Computed values

We ran r²SCAN+D4 on B2 RuAl (space group Pm-3m) and found that its G_iso is 119 GPa, its E_iso is 304 GPa, its ν_iso is 0.277, its elastic constant C11 is 355 GPa, its elastic constant C12 is 163 GPa and its elastic constant C13 is 163 GPa. As measured, it has a shear modulus of 106 GPa (polycrystal, experimental column of Table 8), a Young's modulus of 271 GPa (polycrystal, experimental column of Table 8) and a Poisson's ratio of 0.28 (polycrystal, experimental column of Table 8).

When β-UO3 (space group P21) is calculated with B3LYP, the theoretical minimum direct energy gap is 3.54 eV. Experiment gives it a band gap of 2.17 eV (experimental value quoted from Idriss).

We ran revPBE on CsYTe3O8 (space group R-3) and found that its heat of formation is -1.5 eV/atom.

We ran HSE06+D3 on rocksalt CaO (space group Fm-3m) and found that its Debye temperature (ΘD) is 696 K. In the lab, it shows a Debye temperature of 673 K (rock salt, 298 K, from elastic constants, Hill average, pulse ultrasonics).